First-principles data

tetragonal Heusler FeRh2Sn | r²SCAN0 | net moment: 1.09 μB per atom [experimental value: saturation moment per atom 0.925 μB (tetragonally distorted Heusler, 4.2 K)]
tetragonal Mn2Sb in P4/nmm | B3LYP | lattice constant a: 4.371 Å | lattice constant c: 6.559 Å [experimental value: a = 4.1 Å]
NaCaB5O6(OH)6·5H2O in P-1 | PBE0 | lattice constant a: 6.663 Å | lattice constant b: 8.830 Å | lattice constant c: 12.866 Å | cell angle α: 105.01 degrees | cell angle β: 90.30 degrees | cell angle γ: 109.50 degrees
M'-YTaO4 in P2/c | HSE06+D3 | volume: 11.9 Å³ per atom [experimental value: volume 12.25 Å³/atom (diffraction)]